DFT results

1. BiCaTe4 [P-3m1, trigonal]: HSE06 calculated energy gap 0.97 eV
2. Al3BS6 [Pc, monoclinic], (010) slab: r²SCAN surface energy per unit area 0.59 J m-2
3. Hf7Os8Sc [Pm-3m, cubic]: r²SCAN G-modulus 127 GPa, Young's modulus 321 GPa
4. Ga4Sb4TeZn [P1, triclinic], start: r²SCAN, carriers: electrons: G0W0@r2SCAN, with spin-orbit coupling where it matters, at 300 K m*_DOS (electrons, G0W0) 0.05 m0
5. Cu7MgO20Y8 [P1, triclinic]: r2SCAN+U average volume per atom 13.1 Å³ per atom
6. N2TiY [R-3m, rhombohedral]: r²SCAN bulk modulus 221 GPa
7. Mg4SSe3 [P63/mmc, hexagonal], (0001) slab: r2SCAN+rVV10 surface energy per unit area 0.33 J m-2
8. C7Ti3W4 [R-3m, rhombohedral], spin-orbit: if heavy: the bands' velocities (r2SCAN, with PBEsol's spin-orbit correction) unscreened free-carrier plasma energy (r2SCAN meta-GGA, any SOC correction included) 1.98 eV
9. TiGa3 [I4/mmm]: r²SCAN density 6.95 g/cc, energy above the lowest-energy combination of other phases 28 meV/atom, cohesive energy Ec 3.67 eV per atom, electronic density of states at the Fermi level N(EF) 0.26 per eV per atom
10. Fe3Mn4 [P6/mmm, hexagonal], double counting: fixed, bands: r2scan, kelvin: 600: r2SCAN+DMFT at 600 K with a fixed double counting, paramagnetic, with an assumed rate for phonons dc resistivity ρ at T = 600 K (DMFT) 102 μΩ-cm, DMFT Seebeck coefficient at 600 K -7 μV K⁻¹
11. O4Sn2Ti [P42/mbc, tetragonal]: HSE06 calculated energy gap 1.95 eV; vs experimental value: band gap 1.5 eV (powder, surface photovoltage spectroscopy)
12. Cd2MgSb4Zn [Pc, monoclinic]: HSE06 magnetization M 0.00 μB per atom
13. NTaW2 [P4/nmm, tetragonal]: r²SCAN magnetization M 0.00 μB per atom
14. O4RhW [Cmmm, orthorhombic], temperature: 300: Boltzmann equation in r2SCAN+U (remark: without scattering by spins) isotropically averaged lattice contribution to the thermal conductivity at 300 K (DFT+U, r2SCAN functional) 42.8 W/mK, r2SCAN+U BTE phonon thermal conductivity κph in the direction of poorest heat conduction at 300 K 23.79 W/mK, ratio of κph along the most conductive direction to that along the least conductive (300 K, Boltzmann equation, r²SCAN+U) 3.14
15. HgNiO3 [R-3, rhombohedral]: r2SCAN+U magnetization M 0.00 μB per atom
16. LaBiTc2O10 [P1]: r²SCAN G-modulus 15 GPa, Young's modulus 37 GPa
17. AuInNb9 [I4mm, tetragonal]: r²SCAN G-modulus 25 GPa, Young's modulus 73 GPa
18. STe8 [C2, monoclinic], temperature: 300: Boltzmann equation in r2SCAN+rVV10 isotropic average of the lattice thermal conductivity tensor at 300 K (Boltzmann transport, r2SCAN meta-GGA) 1.02 W/mK, 300 K lattice thermal conductivity (LTC) in the lowest-κ direction from r2SCAN Boltzmann transport calculations 0.68 W/mK, κL anisotropy (max/min) at 300 K from the r²SCAN phonon BTE 2.23, mean relative phonon linewidth at 300 K (BTE, r2SCAN) 2.48 %, r2SCAN BTE coherent share of κ_lat at 300 K 8.02 %
19. InOBr (indium oxybromide) [Pmmn, orthorhombic]: HSE06+D3 formation enthalpy -1.37 eV per atom
20. marcasite FeS2 [Pnnm], temperature: 600, bands: hse06, doping: 21: r2SCAN's bands fitted to HSE06's (with spin-orbit coupling) HSE06+SOC band gap of the bands used (negative for band overlap) 2.24 eV
21. OsSn2 [Cmce, orthorhombic]: r²SCAN bulk modulus 122 GPa
22. WRe4Al4 [I4/mmm]: r2SCAN, quasi-harmonic to first order average linear CTE at 300 K (r2SCAN) 6.1 ppm/°C, mean αL (r²SCAN, 300–1000 K) 6.7 ppm/°C, average Grüneisen parameter at 300 K (r2SCAN) 1.70, r2SCAN thermal pressure coefficient at 300 K 4.38 MPa/K
23. Al3Li4NbO8 [P63/mmc, hexagonal]: TASK calculated Eg,dir^TASK − Eg,fund^TASK 0.11 eV
24. Bi2Ca3O8 [I41/a, tetragonal], (101) slab: r²SCAN surface energy per unit area 0.85 J m-2